Computed values

Co incorporated on the Pd sublattice (next to 4 Ni and 8 Pd) in Pd₃Ni₅ in #6 (16.7% Co) was studied in GGA-PBEsol, where its cell length a equals 4.428 Å, its unit-cell parameter b equals 2.592 Å, its c-axis lattice parameter equals 8.309 Å, its average bond length at the dopant site (12 nearest neighbors) equals 2.595 Å and its ΔV_atom/V_atom equals -2.362 %.

Within GGA-PBEsol, neutral interstitial Li in LiGe₂N₃ in #36 (36-atom cell, from the pure elements) is found to have a formation enthalpy of 1.92 eV.

Experiment gives bulk In (I4/mmm) a band gap of 0 eV (a metal, no gap). Within r²SCAN, the (111) bcc In surface (6.6 Å film) is found to have a computed VBM–CBM gap of 0.00 eV.

Within GGA-PBE, the (100) FeVSi₂ surface in #4 (9.1 Å film) (remark: doubtful: it includes the strain energy of another functional's geometry) is found to have a surface energy of 2.29 J/m².

Within GGA-PBEsol, the (110) ZnCdO₂ surface in #123 (6.8 Å film) is found to have a density of electronic states g(E) within roughly 0.2 eV on either side of the Fermi level of 0.080 states/eV per atom.

SnPb₂Ge₈Si₃ in #8 was studied in r²SCAN (remark: doubtful), where its density of electronic states g(E) within roughly 0.4 eV on either side of the Fermi level equals 0.096 states/eV per atom.

As measured, bulk PbSe (cubic, Fm-3m) has a band gap of 0.27 eV (300 K). The (110) surface of rock-salt PbSe in Fm-3m (4.4 Å film) was studied in revTPSS, where its computed VBM–CBM gap equals 1.70 eV.

P incorporated on the S sublattice (site 4 of 4) in TaMo₃S₈ in #187 (1 in 24) was studied in PBE+D3(BJ), where its cell length a equals 3.193 Å, its c-axis lattice parameter equals 23.82 Å, its average bond length at the dopant site (3 nearest neighbors) equals 2.420 Å and its ΔV_atom/V_atom equals -0.538 %.

A neutral Si vacancy defect (site 2 of 7) in Ge₅Si₇ in #8 (36-atom cell, Ge-rich) was studied in SevenNet-l3i5 (machine-learned potential), where its formation enthalpy equals 2.07 eV.

Within GGA-PBE, In substituting for Al in Pt2CuAl in P4/mmm (1 in 8) is found to have a density of electronic states g(E) within roughly 0.4 eV on either side of the Fermi level of 0.212 states/eV per atom.

Within GGA-PBEsol, a neutral Ti vacancy defect (site 1 of 2) in ZrTi₃Si₈ in #38 (36-atom cell) is found to have a density of electronic states g(E) within roughly 0.4 eV on either side of the Fermi level of 0.269 states/eV per atom.

Within LAK, a neutral Al vacancy defect (site 1 of 3) in GaAl₃O₆ in #8 (30-atom cell) is found to have a total spin magnetic moment of the cell of 3 Bohr magnetons and a maximum site-projected spin moment of 0.730 Bohr magnetons.

Within GGA-PBE, HfWO₄ in #22 is found to have a volume per atom of 12.8 A^3/atom.

Within GGA-PBEsol, the (100) WMo₃ surface in #12 (4.4 Å film) is found to have a WF of 4.52 eV.

Within GGA-PBE, P incorporated on the Ge sublattice (next to 3 Si and 1 Sn) in SnSi₂Ge₃ in #156 (8.33% P) is found to have a cell length a of 4.105 Å, a c-axis lattice parameter of 10.01 Å, an average bond length at the dopant site (4 nearest neighbors) of 2.493 Å and a ΔV_atom/V_atom of -0.436 %.

A neutral Al-on-P antisite (site 1 of 2) in Al2AsP in P3m1 (32-atom cell) was studied in r²SCAN (remark: doubtful: the moment doesn't fit the electron count, so bands are partly filled on this k-mesh), where its total spin magnetic moment of the cell equals 0.625 Bohr magnetons and its maximum site-projected spin moment equals 0.063 Bohr magnetons.

Within GGA-PBEsol, the (110) CoNiAl₂ surface in #123 (4.0 Å film) is found to have a surface energy of 2.16 J/m².

Within GGA-PBEsol, a neutral In vacancy defect in L21 Ni₂MnIn (32-atom cell, from the pure elements) is found to have a formation enthalpy of 2.55 eV.

Within LDA, the (111) L12 Ni₃Fe surface (4.0 Å film) (remark: doubtful: it includes the strain energy of another functional's geometry) is found to have a surface energy of 2.56 J/m².

Within LDA, the (010) surface of In2Ga2AlAs5 in Cm (6.1 Å film) is found to have an E_vac − E_CBM of 5.02 eV.

Within LDA, the (11-20) surface of SrAgCuSi in R3m (8.4 Å film) is found to have a WF of 3.82 eV.

AuCu5Sn6 in P-3m1 was studied in PBE+D3(BJ), where its density of electronic states g(E) within roughly 0.4 eV on either side of the Fermi level equals 0.329 states/eV per atom.

Experiment gives Li2O (Fm-3m) a = 4.628 Å (antifluorite). Within GGA-PBEsol, Li₂O in #225 is found to have a cell length a of 4.582 Å.

Within MACE-MPA-0 (machine-learned potential), Zn incorporated on the Al sublattice in Sc₂AlN₃ in #164 (1 in 4) is found to have a substitution energy of 3.23 eV.

A two-dimensional (2D) nanosheet of InSbSeTe₂ in #160 (1 layer) was studied in PET-MAD-S 1.6+D3(BJ) (machine-learned potential), where its cleavage energy equals 0.38 J/m².

In₂Ga₃AlAs₅P in #1 was studied in rSCAN (remark: doubtful: it includes the strain energy of another functional's geometry), where its enthalpy of formation equals -0.46 eV/atom.

In the lab, InN (P63mc) shows a volume of 15.39 Å³/atom (diffraction). hexagonal InN was studied in GGA-PBE, where its volume per atom equals 16.1 A^3/atom.

Sb incorporated on the Ge sublattice in GeSi₂N₄ in #9 (1 in 4) was studied in GGA-PBEsol, where its maximum site-projected spin moment equals 0.181 Bohr magnetons.

Within r2SCAN+rVV10, the (10-10) surface of Mg4PBr5 in P-62m (13.6 Å film) (remark: doubtful: it includes the strain energy of another functional's geometry) is found to have a surface energy of 0.21 J/m².

Within PET-OMat-S (machine-learned potential), Zr incorporated on the Hf sublattice (site 2 of 2) in Hf₄TiN₅ in #139 (1 in 20) is found to have a substitution energy of 0.03 eV.

Within revTPSS, the (100) surface of Al2AsSb in P-4m2 (6.4 Å film) (remark: doubtful: it includes the strain energy of another functional's geometry) is found to have a surface energy of 0.68 J/m².

The (100) surface of Hf3ZrN4 in Imm2 (6.3 Å film) was studied in GGA-PBE, where its surface energy equals 2.40 J/m².